D019 Mn3Ga: theory against experiment

Lattice constant a
- calculated, r2SCAN: 5.472 Å
- lab: 5.4 Å (hexagonal DO19)
- lab: 5.401 Å (powder, X-ray diffraction)
- lab: 5.391 Å

Net moment
- calculated, r2SCAN: 0.958 μB/atom
- calculated, LDA: 2.044 μB/atom
- calculated, PBEsol: 0.761 μB/atom
- calculated, HSE06: 3.158 μB/atom
- calculated, HSE12s: 3.325 μB/atom
- lab: 0.015 μB (saturation moment per atom, Ni3Sn type (D0_19), 0 K, from saturation magnetization)

Lattice constant c
- calculated, r2SCAN: 4.438 Å
- lab: 4.348 Å
- lab: 4.35 Å (hexagonal DO19)